crystal	symmetry	system	functional	result	expt.
trirutile ZnTa<sub>2</sub>O<sub>6</sub>	-	-	Boltzmann equation in r²SCAN	wave-like tunneling fraction of the lattice thermal conductivity at 300 K calculated with r2SCAN 15.06 %; κ<sub>L</sub> anisotropy (max/min) at 300 K from the r²SCAN phonon BTE 1.14; minimum over directions of the lattice thermal conductivity κ<sub>l</sub> at 300 K from r2SCAN Boltzmann transport 4.15 W m-1 K-1; mean fractional phonon linewidth ⟨Γ/ω⟩ at T = 300 K from r²SCAN 4.2 %; average lattice thermal conductivity at 300 K from the Boltzmann transport equation with r2SCAN 4.53 W m-1 K-1	-
Ba2Ga	I4/mmm	-	anisotropic Eliashberg theory in r²SCAN	anisotropic Eliashberg T<sub>c</sub> (r2SCAN, with any spin-orbit correction) 0.2 K	-
SrAu<sub>2</sub>GeSe<sub>4</sub>	I222	-	HSE06, with r²SCAN's spin-orbit correction	calculated energy gap of the photodiode's absorbing layer 1.11 eV	-
gamma-GeTe	-	-	r²SCAN+rVV10	calculated bandgap 0.29 eV	GeTe (amorphous): optical gap = 0.7 eV (amorphous)
L12 Ni<sub>3</sub>Cu	-	-	r²SCAN	crystallographic density D<sub>x</sub> 9.30 g cm⁻³; decomposition energy ΔE<sub>d</sub> (compound minus competing phases) 54 meV atom⁻¹; cohesive energy 4.41 eV per atom; D(E<sub>F</sub>) 0.83 per eV per atom	-
pyrochlore Lu2V2O7	Fd-3m	-	r²SCAN	ΔH<sub>f</sub> -3.21 eV per atom	-
kyanite-type Al2GeO5	P-1	-	DD-RSH-CAM with spin-orbit coupling	calculated bandgap 8.12 eV	-
As4Se3S3	P21/m	-	r²SCAN+rVV10	shear modulus 11 GPa; Young's modulus of elasticity 29 GPa	-
RbBiTe<sub>2</sub>	R-3m	-	r²SCAN+rVV10	shear modulus 17 GPa; Young's modulus of elasticity 42 GPa	-
ZrO2	P42/nmc	-	PBE0	calculated bandgap 6.50 eV	band gap = 5.8 eV (tetragonal)
Sc<sub>6</sub>SbSe<sub>4</sub>	Cmcm	gap: HSE06, wavelength: 365, period: 100, width: 30, height: 150	Meep, on PBEsol	365 nm extinction ratio as a wire-grid polarizer 17.3 dB; transmittance of the wire-grid polariser at a wavelength of 365 nm 68 %	-
double perovskite Cs2AgAsCl6	Fm-3m	-	r²SCAN+rVV10	shear modulus 15 GPa; Young's modulus of elasticity 39 GPa	-
(010)-oriented Hg<sub>2</sub>ZnS<sub>3</sub> surface	Imm2	-	r²SCAN+rVV10	E<sub>vac</sub> − E<sub>VBM</sub> 5.94 eV	-
(102)-oriented AgCuAl<sub>2</sub>Te<sub>4</sub> surface	I-4	-	r²SCAN	E<sub>surf</sub> 0.39 J m⁻²	-
(201)-oriented perovskite BiRhO<sub>3</sub> surface	-	-	r²SCAN+rVV10	E<sub>surf</sub> 1.26 J m⁻²	-
(101)-oriented PbTe<sub>2</sub> surface	I4/mcm	-	r²SCAN+rVV10	E<sub>surf</sub> 0.39 J m⁻²	-
cubic PbHfO3	Pm-3m	-	r²SCAN	ΔH<sub>f</sub> -2.72 eV per atom	-
Hf2N	P42/mnm	-	r²SCAN, harmonic	maximum phonon wavenumber at the r2SCAN level 562 1/cm; ω<sub>min</sub> at cell-doubling q-points (r2SCAN, negative if imaginary) 71 1/cm; upper bound of the lowest-frequency phonon gap divided by its lower bound (r²SCAN calculation, 1 without a gap) 2.104	-
NaScTe<sub>2</sub>	R-3m	-	r²SCAN	lattice thermal conductivity along the most conductive direction at 300 K (BTE, r2SCAN) 3.32 W m-1 K-1	-
Li<sub>2</sub>SrSnO<sub>4</sub>	I-42m	-	G0W0@r²SCAN, with spin-orbit coupling where it matters, averaged at 300 K, over all directions	average hole effective mass (G0W0) 3.083 m0	-
Mg3TeO6	R-3	temperature: 300	Boltzmann equation in PET-MAD, on a structure that the potential relaxed and DFT didn't	MLIP-BTE ⟨κ<sub>lat</sub>⟩ at 300 K 7.75 W m-1 K-1; κ<sub>ph</sub> at 300 K along the most thermally conductive direction, from the BTE using a machine learning potential (MLP) 8.04 W m-1 K-1; κ<sub>L</sub> along the lowest-κ direction at 300 K (MLIP, BTE) 7.17 W m-1 K-1; ratio of κ<sub>L</sub> along the most conductive direction to that along the least conductive at 300 K (Boltzmann transport, ML interatomic potential) 1.12; average isotopically pure lattice thermal conductivity at 300 K (BTE, machine-learning potential) 7.84 W m-1 K-1; mean relative phonon linewidth at 300 K (BTE, machine-learning potential) 1.70 %	-
(111)-oriented Hf<sub>2</sub>Si surface	I4/mcm	-	r²SCAN+rVV10	E<sub>surf</sub> 2.67 J m⁻²	-
BaTeO3	P21/m	-	HSE	calculated bandgap 3.89 eV	band gap = 3.7 eV (powder, diffuse reflectance)
Y5GaTe4	I4/m	(310) surface	r²SCAN+rVV10	E<sub>surf</sub> 0.70 J m⁻²	-
RaNi<sub>2</sub>F<sub>6</sub>	P-31m	-	r²SCAN+U	crystallographic density D<sub>x</sub> 5.34 g cm⁻³; decomposition energy ΔE<sub>d</sub> (compound minus competing phases) 35 meV atom⁻¹	-
Ho3CuGeS7	P63	-	HSE	HSE06 BTE lattice thermal conductivity κ<sub>L</sub> in the best-conducting direction at 300 K 2.01 W m-1 K-1	-
luzonite Ga<sub>3</sub>AlAs<sub>4</sub>	P-43m	-	at 0 K, r²SCAN	largest clamped electro-optic coefficient 2.25 pm/V; clamped n³r along the optimal direction 77.6 pm/V; maximum clamped EO figure of merit n³r/ε<sub>r</sub> (ε<sub>r</sub> in the field direction) 6.16 pm/V	-
(001)-oriented Hf<sub>3</sub>MoZn<sub>2</sub> surface	Cmmm	-	r²SCAN	E<sub>surf</sub> 1.80 J m⁻²	-
Nd<sub>5</sub>GeSe<sub>4</sub>	I4/m	-	r²SCAN	B<sub>0</sub> 74 GPa	-
(10-10)-oriented Cr<sub>3</sub>GaC<sub>2</sub> surface	P6<sub>3</sub>/mmc	-	r²SCAN	work function 4.41 eV	-
Mn3Co4Ge6	Cmm2	-	r²SCAN	bandwidth of hyperbolic dispersion 0.00 eV; chroma in the L*a*b* color space 4; L* 76; CIE a* 1; CIELAB b* 4; smallest principal plasma frequency ħω_p 1.83 eV	-
ScGaO<sub>3</sub>	P-3c1	-	PBE0	average volume per atom 10.9 Å³ per atom	-